Computed values

Ag2Cu2Al (space group R3m), silicon dopant on an aluminum site, doped with 25% silicon by GGA-PBEsol => a 2.773 Å, c 32.15 Å, avg. dopant–NN distance (12 neighbors) 2.711 Å, change in average atomic volume -0.574 %
Ga3PSb2 (space group P3m1), neutral phosphorus vacancy defect, relative to the pure elements, supercell of 24 atoms by GGA-PBE (remark: doubtful: it includes the strain energy of another functional's geometry) => defect formation energy 1.9 eV
rock-salt NaBr by revPBE => electron effective mass m* 0.35 m0
KNa4Cl5 (space group C2/m) by r²SCAN => a 6.992 Å, b-axis lattice constant 4.043 Å, c 16.81 Å
TaSe2 (space group P6_3/mmc) by PBE+D3(BJ) (remark: doubtful) => electronic DOS in a window of about ±0.4 eV centered on the Fermi energy 0.648 states/eV per atom
ScGaN2 (space group R-3m), (11-20)-oriented surface, 7.7-Å-thick slab by GGA-PBE (remark: doubtful: it includes the strain energy of another functional's geometry) => surface energy γ 2.1 J/m2
CoNi3Si8 (space group Pmmm), neutral nickel vacancy defect (site 1 of 2), 24-atom simulation cell by GGA-PBEsol => electronic DOS in a window of about ±0.4 eV centered on the Fermi energy 0.262 states/eV per atom
alpha-Bi2Se3, 2D sheet, thickness of 2 layers by rSCAN => computed bandgap 0.8 eV [lab value: Bi2Se3 (tetradymite-type layered, R-3m): optical gap = 0.58 eV (few layers, film, 4 layers, optical absorption)]